We ran DFT (PBE) on CoNiO2 (P2/m) (biaxially strained by +2.4% in the (100) plane) and found that its V/N is 9.6 Å³/atom. We ran MACE-MPA-0 (machine-learned potential) on a 2D slab of Hf2TaSe6 (in-plane strain: +0.8%, biaxial) and found that its strain energy is 1.088 meV per atom and its average in-plane stress (tensile positive) is 0.538 N/m. When PdNiTe4 (P2/m) (shear strain of +0.75% between the [010] and [100] directions) is calculated with DFT (PBE), the density of electronic states g(E) within roughly 0.2 eV on either side of the Fermi level is 0.487 states/eV per atom. We ran PBE+U on Li2Mn3AsO8 (C2/m) and found that its largest on-site spin moment is 3.870 Bohr magnetons. We ran DFT (PBE) on Li2MnV3O8 (R3m) (-1% uniaxial strain along [0001]) (remark: doubtful: the gap is so narrow that the bands may be inverted) and found that its electron effective mass m* is 1.67 mₑ. We ran WC on Hf2Ti3TaN6 (Cm) (remark: doubtful: it includes the strain energy of another functional's geometry) and found that its formation energy is -1.79 eV atom⁻¹. We ran rigid-ion Morse (force field) on Zn4GeSiO8 (I-4) and found that its second-order elastic constant C44 is 69.06 GPa, its Poisson's ratio from the Hill-averaged bulk and shear moduli is 0.363, its longitudinal wave speed cL in a polycrystal is 6.218 km s⁻¹, its polycrystalline transverse sound velocity is 2.883 km s⁻¹ and its θD from the mean sound velocity is 425.9 K. We ran HSE06@PBE on Sn2S3Se (Pmc21) (-1.2% [010] uniaxial strain) and found that its computed smallest direct gap is 1.498 eV. We ran PET-OMAD-S (machine-learned potential) on Mg3B5C (Amm2) and found that its GH is 137.9 GPa and its Hill-averaged Young's modulus is 322.9 GPa. We ran DFT (PBEsol) on Cr3InN (Pm-3m) and found that its density of electronic states g(E) within roughly 0.2 eV on either side of the Fermi level is 1.121 states/eV per atom, its GH is 125.2 GPa, its Hill-averaged Young's modulus is 320.7 GPa, its second-order elastic constant C11 is 454.5 GPa, its second-order elastic constant C12 is 137.8 GPa and its second-order elastic constant C44 is 107.0 GPa. When In2AlN3 (P3m1) is calculated with DFT (PBEsol), the second-order elastic constant C13 is 88.21 GPa, the second-order elastic constant C33 is 311.6 GPa, the second-order elastic constant C44 is 52.73 GPa, the Poisson's ratio from the Hill-averaged bulk and shear moduli is 0.315, the hardness (Vickers, empirical estimate) is 9.687 GPa and the longitudinal wave speed cL in a polycrystal is 6.285 km s⁻¹. When Ga2AlN3 (P3m1) is calculated with PW91, the computed band gap Eg is 2.41 eV. Experimentally, Ga2AlN3 (alloy, P63mc) has a band gap of 4.09 eV (film, photoluminescence peak). We ran DFT (LDA) on pyrite-type zinc diselenide (Pa-3) and found that its GH is 32.98 GPa, its Hill-averaged Young's modulus is 86.28 GPa, its second-order elastic constant C11 is 105.7 GPa, its second-order elastic constant C12 is 59.60 GPa and its second-order elastic constant C44 is 41.95 GPa. We ran HSE06@PBE on Ag2PbPI (P3m1) and found that its computed band gap Eg is 1.28 eV. We ran DFT (PBEsol) on MnP-type iron monophosphide (Pnma) (biaxially strained by +1% in the (001) plane) (remark: not the ground state) and found that its distance from iron to the furthest atom in its first coordination sphere is 2.321 Å and its ε⊥ (normal to the (001) plane) is -0.698 %. We ran MACE-MPA-0 (machine-learned potential) on Lu2GaAlO6 (Cm) and found that its formation energy is -3.07 eV atom⁻¹. When TiPt3Si3Ge (Pm) (uniaxial strain ∥ [010]: +2%, transverse dimensions constant) is calculated with MACE-MPA-0 (machine-learned potential), the strain energy is 2.886 meV per atom and the σ_uniaxial (tensile > 0) is 2.933 GPa. When InAlPAs (Pmm2) is calculated with PET-OMat-S (machine-learned potential), the V/N is 24.8 Å³/atom. We ran PET-OMat-S (machine-learned potential) on CoFeN2 (P-4m2) and found that its lowest optical-branch frequency at the BZ center (negative for an imaginary mode) is 118.9 cm^-1. We ran DFT (r2SCAN) on PdF2-type magnesium fluoride (external pressure of 20 GPa) (remark: doubtful) and found that its reciprocal of the direction-averaged inverse hole effective mass is 2.669 mₑ. When LaH2 (Fm-3m) (on the lattice of LuH2) is calculated with DFT (PBEsol), the density of electronic states g(E) within roughly 0.2 eV on either side of the Fermi level is 0.221 states/eV per atom, the average Fermi velocity is 7.209 10⁵ m/s, the second-order elastic constant C11 is 150.0 GPa, the second-order elastic constant C12 is 193.6 GPa and the second-order elastic constant C44 is -3.28 GPa. We ran DFT (PBEsol) on MnZn (Pm-3m) and found that its formation energy is 0.10 eV atom⁻¹. We ran DFT (PBEsol) on NaLiO2 (P63/mmc) and found that its formation energy is -1.11 eV atom⁻¹. When a 2D slab of VReS4 (in-plane strain: -1%, biaxial) is calculated with BLYP, the ionization energy is 5.41 eV. We ran DFT (PBEsol) on Ge3Si (R3m) (+2.4% equibiaxial strain in (11-20), other strain components zero) and found that its mean nearest-neighbour distance is 2.457 Å, its minimum first-shell distance around Si is 2.451 Å and its distance from silicon to the furthest atom in its first coordination sphere is 2.475 Å. We ran DFT (PBE) on ScGa3N4 (P-6m2) (external pressure of 1.5 GPa) and found that its relative volume change is -0.973 %. We ran HSE06@PBE on Mo2SSe2Te (P21/m) (+1.2% biaxial strain in the (001) plane) and found that its computed smallest direct gap is 1.750 eV. We ran DFT (PBEsol) on WMnB8 (P2/m) (fixed CrMnB8 cell) and found that its computed band gap Eg is 0.00 eV. We ran DFT (PBE) on alpha-tungsten trioxide (P4/ncc) and found that its formation energy is -2.17 eV atom⁻¹. Experimentally, WO3 (P21/c) has a formation enthalpy of -201.45 kcal/mol (298 K, yellow form). When Ba2SrSn3O9 (P4/mmm) (fixed Ba2SrTi3O9 cell) is calculated with DFT (PBEsol), the electron effective mass m* is 0.25 mₑ. We ran r2SCANh on ScPb2TaO6 (Pmm2) and found that its computed smallest direct gap is 3.849 eV. We ran hybrid DFT (HSE06) on ZrCrN2 (P4/mmm) and found that its computed band gap Eg is 0.00 eV.